DFT results

| Compound | Symmetry | Case | Theory | Remark | Result | measured |
|---|---|---|---|---|---|---|
| monoclinic ZrIr3Si2 | C2/m, No. 12 | - | r²SCAN+rVV10 | - | width of the hyperbolic energy window 0.00 eV; chroma √(a*² + b*²) 1; CIE L* 75; red–green coordinate a* -1; b* color value (+ yellow, − blue) 1; lowest of the three principal plasma energies 1.71 eV | - |
| orthorhombic LaNi3Rh2 | Cmmm, No. 65 | - | r2SCAN meta-GGA | the magnetic order is undecided | net magnetic moment μ 0.00 Bohr magnetons per atom | - |
| tetragonal SrAg2Sn2 | I4/mmm, No. 139 | (101) surface | r²SCAN+rVV10 | - | E_surf 0.89 J m⁻² | - |
| L21 Cu2HfAl | - | - | r²SCAN, for the best-conducting or the mean polarisation | - | interband onset energy (interband ε₂ = 1, best-conducting or average polarisation) 0.49 eV | - |
| cubic CaNi7O12 | Im-3, No. 204 | - | r2SCAN meta-GGA | - | mean atomic volume 9.0 Å³/atom | - |
| tetragonal Ag2GaBSe4 | I-4, No. 82 | - | DD-RSH-CAM with spin-orbit coupling | - | calculated smallest vertical gap relative to the band gap E_g, both from DD-RSH-CAM 0.00 eV | - |
| La5Ni2Al3 | Cmcm | - | r2SCAN meta-GGA | - | electron-phonon resistivity at 300 K 228.9 micro-ohm cm | - |
| orthorhombic CaTi2O4 | Cmcm, No. 63 | - | r2SCAN meta-GGA | - | bulk modulus B 195 GPa | - |
| cubic Mg3Pd4Bi | Im-3m, No. 229 | - | r2SCAN meta-GGA | - | density 8.62 g/cc; cohesive energy per atom 3.54 eV atom⁻¹; density of states at the Fermi level 0.38 per eV per atom | - |
| monoclinic SnNbO4 | Cm, No. 8 | - | HSEsol | - | calculated VBM–CBM gap 1.92 eV | - |
| orthorhombic Hf3GaN | Cmcm, No. 63 | - | r2SCAN meta-GGA | - | modulus of elasticity in shear 105 GPa; Young's modulus (Y) 261 GPa | - |
| chalcopyrite silver gallium selenide | - | - | r2SCAN meta-GGA | - | calculated VBM–CBM gap 0.84 eV | band gap = 1.79 eV |